Computed values

Be2C in Fm-3m; RPBE; volume 7.0 Å³ per atom; vs expt.: volume = 6.77 Å³/atom (diffraction)
LuPd2Sn in Fm-3m; PBEsol; volume 18.1 Å³ per atom; vs expt.: volume = 18.34 Å³/atom (diffraction)
B2 Mo$_{0.5}$W$_{0.5}$; PBEsol; volume 15.5 Å³ per atom
TaSiB2 in R-3m; PBEsol; volume 11.0 Å³ per atom
PdCuSnSb in P3m1; PET-MAD-S 1.6 (machine-learned potential); volume 19.7 Å³ per atom
perovskite CdCsF3, (001)-plane biaxial strain: +1%; rSCAN; volume 18.0 Å³ per atom
RuAl$_{2}$ in P4/mmm; PET-OMAD-S (machine-learned potential); volume 16.5 Å³ per atom
BaCu2S2 in I4/mmm, +3% biaxial strain in the (001) plane; PET-MAD-S 1.6 (machine-learned potential); volume 19.6 Å³ per atom; vs expt.: unstrained BaCu2S2 (Pnma): volume = 19.51 Å³/atom (diffraction)